KCu4AsS4 (P21): theory against experiment

Volume: calculated: GGA-PBEsol 18.67 Å³/atom; HSE06 20.04 Å³/atom; HSE06+D3 18.51 Å³/atom; vdW-DF-cx 18.9 Å³/atom; r2SCAN+D4 18.98 Å³/atom; PBE0 19.99 Å³/atom; revPBE+D3 18.19 Å³/atom; r²SCAN 19.36 Å³/atom; SCAN 19.16 Å³/atom; rev-vdW-DF2 19.36 Å³/atom; BEEF-vdW 20.73 Å³/atom; GGA-PBE 20.02 Å³/atom; LDA 17.87 Å³/atom; r2SCAN-L 19.56 Å³/atom | lab: 19.65 Å³/atom (293 K, diffraction)